When Na2ZnSi2O6 (No. 43) (+1.5% uniaxial strain along [010]) is calculated with PET-OMat-S+D3(BJ) (machine-learned potential), the total energy per atom referenced to zero strain is 0.653 meV/atom and the σ (uniaxial, tension positive) is 1.086 GPa.
We ran PET-MAD-S 1.6 (machine-learned potential) on TiRuIrAl (P4mm) (+3% uniaxial strain along [001]) and found that its volume is 14 Å^3/atom.
We ran PET-OMat-S (machine-learned potential) on Au10InBi (No. 5) (-1.5% biaxial strain in the (100) plane) and found that its volume is 19 Å^3/atom.
We ran Stillinger-Weber (force field) on ordered Cd0.875Zn0.125S (No. 156) (+1.6% biaxial strain in the (11-20) plane) and found that its total energy per atom referenced to zero strain is 5.195 meV/atom and its average in-plane stress (σxx + σyy)/2 (tensile > 0) is 2.111 GPa.
We ran GGA-PBEsol on Li6S2HCl (No. 5) (remark: doubtful) and found that its volume is 17 Å^3/atom.
When CdCu3O4 (No. 156) is calculated with GGA-PBEsol, the calculated density is 6.242 g/cm3, the average nearest-neighbor distance is 1.956 angstrom, the cell parameter a is 3.204 angstrom, the c is 10.98 angstrom and the mean Cu-site bond distance (CN = 4) is 1.948 angstrom.
When LiInO2 (lithium indium oxide) (No. 129) is calculated with PBE+D3(BJ), the formation energy is -1.7 eV atom⁻¹.
When Zr2CN (No. 12) (-2.4% uniaxial strain along [010]) is calculated with MACE-MPA-0 (machine-learned potential), the total energy per atom referenced to zero strain is 9.101 meV/atom and the σ (uniaxial, tension positive) is -9.507 GPa.
We ran r²SCAN on Sc2AlGa3As6 (Cm) (at 1.5 GPa) and found that its volume is 20 Å^3/atom.
When GeSi4C5 (P3m1) is calculated with GGA-PBEsol, the harmonic mean of the directional hole effective masses is 0.559 m_e.
We ran r²SCAN on galena (PbS) (Fm-3m) (at 3 GPa) and found that its melting temperature Tm is 1615 K. When PbS (galena, Fm-3m) at ambient pressure is measured, the melting point is 1117 °C.
When PbSrHf2O6 (Fm-3m) is calculated with LDA, the volume is 13 Å^3/atom.
When Cd2BiAsS6 (P-31c) is calculated with PET-MAD-S 1.6 (machine-learned potential), the VRH shear modulus G is 16.07 GPa, the polycrystalline Young's modulus (Hill) is 43.06 GPa, the highest Γ-point phonon frequency of the simulation cell is 334.8 cm⁻¹, the E_rel (reference: P-31m ordering, 67% unlike pairs) is -8.603 meV/atom, the isotropic Poisson ratio (VRH) is 0.340 and the speed of sound (longitudinal, polycrystalline) is 3.782 km s⁻¹.
When GeO2 (germania) (No. 15) is calculated with PBE+D3(BJ), the volume is 13 Å^3/atom. In experiments on GeO2 (P42/mnm), the volume is 9.23 Å³/atom (diffraction).
We ran PBE+SOC on SnSi2 (No. 74) (on the lattice of GeSi2) and found that its mean density of states in a window of roughly ±0.2 eV centred on EF is 0.123 states/eV per atom.
When MgGa2O4 (magnesium gallate) (No. 160) is calculated with r²SCAN, the compression modulus is 187 GPa. As measured, MgGa2O4 (spinel, Fd-3m) has a bulk modulus of 192 GPa (derived from measured elastic constants).
When PbCdSe2 (No. 140) is calculated with GLLB-SC, the me* is 0.27 m_e.
We ran GW (G0W0 from PBE) on ordered Na2S0.5Se0.5 (No. 123) and found that its theoretical min. direct gap is 3.911 eV.
We ran GGA-PBEsol on Cu2GaBS4 (I-4) and found that its volume is 16 Å^3/atom.
We ran GGA-PBE on MnS (P63/mmc) (-1.2% uniaxial strain along [0001]) and found that its volume is 16 Å^3/atom. Experimentally, unstrained MnS (F-43m) has a volume of 21.95 Å³/atom (diffraction).
When Mn2AuAl (No. 47) (+1.5% biaxial strain in the (001) plane, other dimensions held) is calculated with PET-OMat-S (machine-learned potential), the total energy per atom referenced to zero strain is 4.394 meV/atom and the average in-plane stress (σxx + σyy)/2 (tensile > 0) is 3.019 GPa.
We ran GGA-PBE on Pb2Cd2S3Se (No. 156) and found that its theoretical energy gap is 1.3 eV.
When PtSeTe (P3m1) (at 2 GPa) is calculated with vdW-DF2 (remark: doubtful: it relaxed to a cell whose proportions differ from the given one's by over 8%; without LO-TO splitting), the highest phonon wavenumber at q = 0 (without LO–TO splitting) is 179 cm⁻¹.
When Ag2Se (silver(I) selenide) (No. 64) is calculated with GGA-PBEsol, the volume is 20 Å^3/atom. In the lab, Ag2Se (P212121) shows a volume of 19.80 Å³/atom (diffraction).